Simulation summary

formula; space group; lab value; functional; result
ordered Mg0.5Cd0.5Se; R3m, No. 160; -; PBE; "elastic stiffness c33 73.95 GPa; elastic stiffness c44 13.45 GPa; νH 0.346; longitudinal sound speed in the polycrystalline material 3.902 km s⁻¹; polycrystalline transverse sound velocity 1.895 km s⁻¹; Debye temperature from elastic constants 207.9 K"
15R-zinc sulfide; -; volume = 19.85 Å³/atom (15-layer polytype, diffraction); MACE-MPA-0+D3(BJ) (machine-learned potential); cell volume per atom 19.5 Å3/atom